First-principles data

As measured, Mn3Si (low temperature form, Fm-3m) has a density of 6.71 g/cm³ (pycnometry).
Q: What does PBEsol give for the manganese silicide Mn<sub>3</sub>Si (P6<sub>3</sub>/mmc, no. 194) (120° magnetic order)?
A: The lattice constant a is 4.984 Å, the lattice constant c is 4.085 Å, the density is 7.292 g/cm³ and the mean distance to the nearest neighbour is 2.472 Å.

Task: estimate the r2SCAN result for Rb2UO4 (I4/mmm).
Answer: lowest optical phonon at the zone centre (negative if imaginary) 78.35 cm⁻¹, mean electronic relative permittivity 3.616, long-wavelength refractive index (mean over directions) 1.902 and birefringence (extraordinary less ordinary index) -0.236

Measurements on TlS (I4/mcm) find a volume of 25.76 Å³/atom (diffraction).
Task: estimate the BLYP result for tetragonal TlS (I4/mcm, no. 140).
Answer: volume 31.3 Å³ per atom

Task: estimate the r2SCAN result for Pb5SnSe6 (P-3m1).
Answer: volume 29.1 Å³ per atom

Q: What does RPA@r2SCAN give for intermetallic Ta<sub>8</sub>W (I4/mmm, no. 139)?
A: The formation energy is 0.00 eV per atom.

Q: What does r2SCAN give for intermetallic V<sub>6</sub>Cu<sub>3</sub>Ag (Amm2, no. 38) (+1% isotropic strain within the (100) plane)?
A: The volume is 13.3 Å³ per atom.

Q: What does SCAN give for Bi2PS (R-3m) (on the lattice of Bi2AsS)?
A: The mean Fermi velocity is 8.171 10⁵ m/s.

Task: estimate the r2SCAN result for In4GaSb5 (R-3m).
Answer: density of states within about 0.2 eV of the Fermi level 0.568 states/eV per atom